Simulation summary

r2SCANh predicts that a neutral O vacancy (V_O) in FeIK2O6 (space group Fm-3m) (40-atom cell) (remark: not the ground state) has a computed largest energy gap near the Fermi level of 1.030 eV, a computed occupied-unoccupied gap of 1.030 eV, a total spin magnetic moment of the cell of 20 μ_B and a largest atomic spin magnetic moment of 4.141 μ_B.
TASK gives Cd2MgSTe2 (space group Cm) a computed largest energy gap near the Fermi level of 2.451 eV and a computed occupied-unoccupied gap of 2.451 eV.
PBEsol predicts that a neutral Se-on-S antisite defect (Se_S) (site 3 of 4) in CdS4Se2Zn5 (space group Pm) (24-atom cell) has a computed largest energy gap near the Fermi level of 1.445 eV and a computed occupied-unoccupied gap of 1.445 eV.
LDA predicts that a neutral Zn vacancy (V_Zn) in CdMg2O4Zn (space group P-4m2) (32-atom cell) (remark: doubtful) has a computed largest energy gap near the Fermi level of 1.157 eV.
PBEsol gives AlGa5P4Sb2 (space group Pmm2) a computed largest energy gap near the Fermi level of 0.301 eV and a computed occupied-unoccupied gap of 0.301 eV.
vdW-DF-cx predicts that Ba at the Y position (Ba_Y) (site 1 of 2) in cubic O3Y2 (space group Ia-3) (1 in 16) has a computed largest energy gap near the Fermi level of 4.049 eV and a computed occupied-unoccupied gap of 0.000 eV. Experimentally, undoped O3Y2 (cubic, Ia-3) has a band gap of 5.6 eV.
MGGAC gives MoSe6Te2W3 (space group Cm) a computed largest energy gap near the Fermi level of 0.826 eV and a computed occupied-unoccupied gap of 0.826 eV.
HSE06 predicts that GeNi2O4 (space group Fd-3m) has a computed largest energy gap near the Fermi level of 3.728 eV, a computed occupied-unoccupied gap of 3.728 eV and a largest atomic spin magnetic moment of 1.738 μ_B. In the lab, GeNi2O4 (Fd-3m) shows an ordered moment of 2.2 μB (spinel, for Ni, neutron diffraction).
r2SCAN50 predicts that Ca at the Ba position (Ca_Ba) in Ba2SnZn (space group Fm-3m) (1 in 16) (remark: doubtful) has a computed largest energy gap near the Fermi level of 1.793 eV and a computed occupied-unoccupied gap of 1.793 eV.
TPSS predicts that Hf at the vanadium position (Hf_V) in InMg2O6V (space group R3) (1 in 4) has a computed largest energy gap near the Fermi level of 2.117 eV and a computed occupied-unoccupied gap of 0.000 eV.
HSE06 predicts that anhydrous phase B-type Ge5Mg14O24 has a computed largest energy gap near the Fermi level of 5.534 eV and a computed occupied-unoccupied gap of 5.534 eV.
rSCAN gives Te substituting for Sb (site 3 of 3) in GaAl5As3Sb3 (space group Pmm2) (1 in 6) a computed largest energy gap near the Fermi level of 1.140 eV and a computed occupied-unoccupied gap of 0.000 eV.
HSE06 predicts that Cu at the Mg position (Cu_Mg) in cubic Cl3MgRb (1 in 7) has a computed largest energy gap near the Fermi level of 3.137 eV, a computed occupied-unoccupied gap of 2.237 eV, a total spin magnetic moment of the cell of 1 μ_B and a largest atomic spin magnetic moment of 0.732 μ_B.
HSE06 predicts that KLi3O12Ta4 (space group Im-3) has a computed largest energy gap near the Fermi level of 4.460 eV and a computed occupied-unoccupied gap of 4.460 eV.
HSE06 predicts that HgS2Zn (space group P-4m2) has a computed largest energy gap near the Fermi level of 1.538 eV and a computed occupied-unoccupied gap of 1.538 eV.
r2SCANh gives O3SiZn (space group Ibam) a computed largest energy gap near the Fermi level of 4.983 eV and a computed occupied-unoccupied gap of 4.983 eV.
HSE06+D3(BJ) predicts that a neutral O interstitial in CaSb2F12 (space group C2) (45-atom cell) has a computed largest energy gap near the Fermi level of 5.727 eV and a computed occupied-unoccupied gap of 5.727 eV.
r2SCAN+D4 predicts that BaIn2O4 (space group P21/m) has a computed largest energy gap near the Fermi level of 2.837 eV and a computed occupied-unoccupied gap of 2.837 eV. As measured, BaIn2O4 (monoclinic, P21/c) has a band gap of 2.8 eV (powder, diffuse reflectance).
DD-RSH-CAM gives Pt substituting for Na in RbNaS (space group P4/nmm) (1 in 8) (remark: doubtful) a computed largest energy gap near the Fermi level of 2.927 eV.
HSE06 gives Si substituting for Ga (site 3 of 4) in In3Ga4P5As2 (space group R3m) (1 in 12) a computed largest energy gap near the Fermi level of 0.490 eV and a computed occupied-unoccupied gap of 0.000 eV.
r2SCAN gives Ni at the Li position (Ni_Li) (site 2 of 2) in hexagonal LiO (1 in 16) (remark: doubtful) a computed largest energy gap near the Fermi level of 0.957 eV and a computed occupied-unoccupied gap of 0.455 eV. Experiment gives undoped LiO (P63/mmc) an optical gap of 3.0 eV (powder, 295 K, UV/Vis diffuse reflectance).
HSE06 gives a neutral Ba vacancy (V_Ba) in BaMg2MnSe4 (space group P21/m) (32-atom cell) (remark: doubtful: the moment doesn't fit the electron count, so bands are partly filled on this k-mesh) a computed largest energy gap near the Fermi level of 2.003 eV, a computed occupied-unoccupied gap of 0.000 eV, a total spin magnetic moment of the cell of 1.5 μ_B and a largest atomic spin magnetic moment of 4.327 μ_B.
AM05 gives As at the Se position (As_Se) (site 2 of 5) in Cd6Se5Te3Zn2 (space group P3m1) (1 in 15) a computed largest energy gap near the Fermi level of 0.285 eV and a computed occupied-unoccupied gap of 0.000 eV.
HSE06 gives Br at the O position (Br_O) in O4VY (space group I41/amd) (1 in 24) (remark: doubtful) a computed largest energy gap near the Fermi level of 2.470 eV. In the lab, undoped O4VY (zircon, I41/amd) shows a band gap of 3.8 eV (single crystal, optical absorption and reflectance).